DFT results

| compound | space group | system | theory | remark | result | expt. |
|---|---|---|---|---|---|---|
| delta-TiN | - | -1% (111) biaxial strain | DFT (r2SCAN) | - | volume per atom 9.4 Å³/atom | unstrained TiN (Fm-3m): volume = 9.51 Å³/atom (diffraction) |
| Sc5AlN6 | P2/m | - | DFT (r2SCAN) | - | length of lattice vector a 5.437 angstrom; lattice parameter b 3.133 angstrom; unit-cell edge length c 7.672 angstrom; theoretical density 4.266 g/cm^3; average nearest-neighbor distance ⟨dNN⟩ 2.193 angstrom; conventional unit-cell parameter β 90.26 ° | - |
| Ag₂InGaO₄ | P3̄m1 | - | DFT (r2SCAN) | - | length of lattice vector a 3.134 angstrom; unit-cell edge length c 12.59 angstrom; theoretical density 7.200 g/cm^3; average nearest-neighbor distance ⟨dNN⟩ 2.079 angstrom | - |
| L11 PtCu | - | +3% (112̄0) biaxial strain | DFT (r2SCAN) | without LO-TO splitting | highest optical phonon frequency at Γ 203 cm^-1 | - |
| L12 Mn₃Ge | Pm3̄m | +1% (001) biaxial strain | DFT-PBEsol | - | electronic density of states near the Fermi level (within about 0.2 eV) 1.124 states/eV per atom; mean Fermi velocity ⟨vF⟩ 1.885 10⁵ m/s; DOS spin polarization near EF 60.92 %; max. atomic spin moment ms 1.700 Bohr magnetons; E(ε) − E(0) 0.751 meV atom⁻¹; half-trace of the in-plane stress tensor (compression negative) 1.011 GPa | unstrained Mn3Ge (Pm-3m): ordered moment = 0.87 μB (powder, for Mn, saturation magnetisation per Mn) |
| YNi₃Si₂ | Cmmm | - | DFT-PBEsol | - | longitudinal acoustic velocity (polycrystalline average) 6.566 km s⁻¹; shear sound speed (polycrystalline) 3.641 km s⁻¹; ΘD (elastic) 508.6 K | - |
| PdCuIn4 | P4/mmm | - | N12 | doubtful | electronic density of states near the Fermi level (within about 0.2 eV) 0.340 states/eV per atom | - |
| YVS4 | P-1 | at 1 GPa | rVV10 | without LO-TO splitting | highest optical phonon frequency at Γ 514 cm^-1 | - |
| Ba₂CaTaO₆ | C2/m | - | DFT (r2SCAN) | - | length of lattice vector a 10.40 angstrom; lattice parameter b 5.999 angstrom; unit-cell edge length c 6.039 angstrom; theoretical density 6.391 g/cm^3; average nearest-neighbor distance ⟨dNN⟩ 2.170 angstrom; conventional unit-cell parameter β 125.4 ° | - |
| CGe₇ | Pmm2 | - | PET-OMat-S (machine-learned potential) | without LO-TO splitting | highest optical phonon frequency at Γ 568 cm^-1 | - |
| Zr₂AgAl | P4/mmm | ε_[110] = +0.5%, uniaxial | hybrid DFT (HSE06) | - | mean Fermi velocity ⟨vF⟩ 4.153 10⁵ m/s; E(ε) − E(0) 0.080 meV atom⁻¹; uniaxial stress (tension positive) 0.460 GPa | - |
| PtAuSn₄ | P4/mmm | - | r2SCAN+SOC | - | electronic density of states near the Fermi level (within about 0.2 eV) 0.397 states/eV per atom | - |
| CdPt₅P | P4/mmm | - | DFT (LDA) | - | volume per atom 15.2 Å³/atom | - |
| ScCu₂InO₄ | P3̄m1 | - | rev-vdW-DF2 | - | formation enthalpy -1.91 eV atom⁻¹ | - |
| PN2F5 | P1 | - | SevenNet-l3i5+D3(BJ) (machine-learned potential) | doubtful: it relaxed to a cell whose proportions differ from the given one's by over 8%; without LO-TO splitting | highest optical phonon frequency at Γ 2400 cm^-1 | - |
| Hf2InN | P63/mmc | - | DFT-PBEsol | - | room-temperature resistivity 23.1 μΩ·cm | - |
| ScHfRuFe | F4̄3m | - | hybrid DFT (HSE06) | - | electronic density of states near the Fermi level (within about 0.2 eV) 0.411 states/eV per atom; mean Fermi velocity ⟨vF⟩ 6.821 10⁵ m/s; Hill shear modulus 97.95 GPa; polycrystalline Young's modulus (Hill) 245.8 GPa; elastic modulus C11 332.8 GPa; elastic modulus C12 84.13 GPa | - |
| Ca₄O₃ | P4̄3m | - | AM05 | - | formation enthalpy -2.45 eV atom⁻¹ | - |
| wurtzite InSb | P6₃mc | ε_[0001] = +0.75%, uniaxial | hybrid DFT (HSE06) | - | calculated bandgap energy 0.29 eV | unstrained InSb (sphalerite, F-43m): band gap = 0.17 eV (300 K, direct) |
| HfSSe | P3m1 | (0001) plane strained biaxially by -2.4%, remaining dimensions unchanged | PBE0-1/3 | - | calculated bandgap energy 1.70 eV | - |
| Ga₃AlPAs₃ | R3m | -1.2% (112̄0) biaxial strain | r2SCAN+rVV10 | - | E(ε) − E(0) 3.435 meV atom⁻¹; half-trace of the in-plane stress tensor (compression negative) -2.117 GPa | - |
| Ca₃MgO₄ | Cmmm | ε_[001] = -1.6%, uniaxial | r2SCAN+D3(BJ) | without LO-TO splitting | highest optical phonon frequency at Γ 551 cm^-1 | - |
| Ca₆Mg₂C | Fm3̄m | - | DFT-PBEsol | - | Hill shear modulus 12.48 GPa; polycrystalline Young's modulus (Hill) 32.17 GPa; elastic modulus C11 34.77 GPa; elastic modulus C12 20.63 GPa; elastic modulus C44 18.26 GPa; Poisson's ratio from the Hill-averaged bulk and shear moduli 0.288 | - |
| Ni2Cu3Al2 | C2/m | - | MACE-MPA-0 (machine-learned potential) | - | ΘD (elastic) 396.2 K | - |
| Cu₄AgIn | Cmmm | - | rev-vdW-DF2 | - | volume per atom 14.2 Å³/atom | - |
| CsO4I | F-43m | - | PBEsol+D3(BJ) | - | electron effective mass 0.54 m0 | - |
| GeSi3 | P2/m | -1% biaxial strain in the (010) plane | DFT (r2SCAN) | without LO-TO splitting | highest optical phonon frequency at Γ 513 cm^-1 | Si0.75Ge0.25 (diamond-type random alloy, Fd-3m): highest zone-centre phonon = 502 cm⁻¹ (film, 300 K, Raman scattering) |
| BAlAs2 | Pmm2 | +3% biaxial strain in the (001) plane, other dimensions held | hybrid DFT (HSE06) | - | average nearest-neighbor distance ⟨dNN⟩ 2.225 angstrom; shortest As nearest-neighbour distance 2.124 angstrom; maximum distance from As to its first-shell neighbors 2.475 angstrom | - |
| MgAl2O4 spinel | Fd-3m | -1.6% biaxial strain in the (111) plane | DFT-PBEsol | without LO-TO splitting | highest optical phonon frequency at Γ 768 cm^-1 | unstrained MgAl2O4 (cubic spinel, Fd-3m): highest zone-centre phonon = 768 cm⁻¹ (single crystal, confocal Raman) |
| Rb₂Ag₂SeTe | P6̄m2 | -1% (101̄0) biaxial strain | vdW-DF3-opt2 | - | E(ε) − E(0) 0.913 meV atom⁻¹; half-trace of the in-plane stress tensor (compression negative) -0.478 GPa | - |
| Zr₃C | Immm | - | hybrid DFT (HSE06) | - | electronic density of states near the Fermi level (within about 0.2 eV) 0.640 states/eV per atom; mean Fermi velocity ⟨vF⟩ 3.638 10⁵ m/s | - |
| Rb₂Na₂HgAs₂ | R3̄m | - | PBEsol+SOC | - | wavenumber of the lowest-lying optical phonon at the Brillouin zone centre (negative if imaginary) 28.27 cm^-1 | - |